Crystal	Symmetry	Case	Theory	Remark	Result	expt.
BH₈LiO₇	P1̄	-	MACE-MPA-0+D3(BJ) (machine-learned potential)	-	lowest q = 0 optical phonon frequency ν_opt (minus sign if imaginary) 89.92 cm⁻¹	-
caesium oxide (Cs₂O)	Pnma	-	SevenNet-l3i5+D3(BJ) (machine-learned potential)	-	V/N 31 Å3/atom	Cs2O (R-3m): volume 33.10 Å³/atom (diffraction)
Cr₂FeTe₄	Fd3̄m	-	MACE-MPA-0 (machine-learned potential)	-	bulk modulus K 42 GPa	-
cubic perovskite lead hafnate	-	under an applied pressure of 4 GPa	CHGNet 0.3.0 (machine-learned potential)	-	V/N 14 Å3/atom	PbHfO3 (Pbam) at ambient pressure: volume 14.10 Å³/atom (100 K, diffraction)
ordered Mg₀.₅Cd₀.₅S	R3̄m	-0.75% biaxial strain parallel to (0001)	DFT-PBE	-	static εr 24	-
In₃STe₂	P3̄m1	-	DFT-PBE	-	E_form -0.3 eV atom⁻¹	-
Mn₃NPt	P4̄m2	-	DFT-PBEsol	-	DOS within ~0.4 eV of EF 0.819 states/eV per atom; largest local spin magnetic moment μ_spin 2.816 μ_B	-
AsMg₃P	Cmme	-2% biaxial strain parallel to (100)	HSE06@PBE	-	theoretical smallest direct gap 1.491 eV	-
Cs2PdI6	I4/mmm	-	DFT-PBE	-	E_form -0.9 eV atom⁻¹	-
MoSi2-type Au2Al	I4/mmm	-3% uniaxial strain along [001], other dimensions held	revPBE	-	DOS within ~0.2 eV of EF 0.247 states/eV per atom; mean Fermi speed 11.32 10⁵ m/s	-
SeTe₂Y₂	P6̄m2	constrained to the Y₂STe₂ lattice	HSEsol	-	theoretical smallest direct gap 2.188 eV	-
Ca₂MgO₆Te	Fm3̄m	-	DFT-PBE	doubtful	directional harmonic mean hole mass ⟨1/mh*⟩⁻¹ 1.090 m₀	-
C₃Ge₂	R3m	-	SCAN	-	DOS within ~0.2 eV of EF 0.121 states/eV per atom	-
SSn₆	P3̄1c	+1% biaxial strain parallel to (0001)	vdW-DF	-	theoretical band-gap energy 0.0 eV	-
1T-tantalum diselenide	-	under an applied pressure of 2 GPa	DFT-PBE	-	theoretical band-gap energy 0.0 eV	TaSe2 (P63/mmc) at ambient pressure: band gap 0 eV (a metal, no gap)
Bi₃Ga₂In₂Sb	Pm	-	revTPSS	doubtful: it includes the strain energy of another functional's geometry	E_form 0.0 eV atom⁻¹	-